We ran r2SCAN meta-GGA on sodium aluminum molybdate in C2/c and found that its static dielectric constant is 7.7.

We ran r2SCAN meta-GGA on Ti5SiSb2 in I4/mcm and found that its volume is 17.3 Å3/atom.

When SiH2 in Cmcm is calculated with HSE06 hybrid DFT, the theoretical energy band gap is 3.92 eV.

When CaGaCl3 in R3c is calculated with r2SCAN meta-GGA, the calculated density is 2.46 g/cm^3, the ΔE vs. competing phases is 93 meV/atom and the atomization energy per atom is 3.68 eV per atom.

When Li3GaF6 in C2/m is calculated with r2SCAN meta-GGA, the formation energy per atom is -3.05 eV per atom.

When rhombohedral germanium monoselenide is calculated with vdW-DF-cx, the net spin moment is 0.00 μB per atom.

We ran r2SCAN meta-GGA on CoSCl8 in P1 and found that its calculated density is 2.42 g/cm^3, its ΔE vs. competing phases is 47 meV/atom and its atomization energy per atom is 2.25 eV per atom.

We ran r2SCAN meta-GGA on ZnSc2S4 in Fd-3m and found that its fractional contribution of intermode tunnelling to κph at T = 300 K from the phonon Boltzmann equation in r2SCAN is 4 %, its κL anisotropy (max/min) at 300 K from the r²SCAN phonon BTE is 1.00, its lowest principal lattice thermal conductivity at 300 K from the phonon Boltzmann equation with r2SCAN force constants is 9.04 W/m·K, its average phonon linewidth-to-frequency ratio at 300 K from the Boltzmann transport equation with r2SCAN is 1.5 %, its lattice thermal conductivity along the most conductive direction at 300 K (BTE, r2SCAN) is 9.04 W/m·K and its thermal-conductivity-weighted median phonon mean free path at 300 K from r2SCAN BTE calculations is 130.4 nm.

We ran vdW-DF-cx on Re2Bi4O13 in P2_1 and found that its theoretical minimum vertical gap between the valence and conduction bands is 2.94 eV.

When RuWB2 in Amm2 is calculated with r2SCAN meta-GGA, the net spin moment is 0.00 μB per atom.

When BaP8 in P-1 (gap: HSE06, wavelength: 589, thickness: 500) is calculated with r2SCAN with independent particles and HSE06's gap, the high-frequency dielectric constant ε∞ in the independent-particle approximation is 11.49.

When In2Li3 in R-3m is calculated with r2SCAN meta-GGA, the volume is 18.9 Å3/atom. In the lab, it shows a volume of 19.18 Å³/atom (diffraction).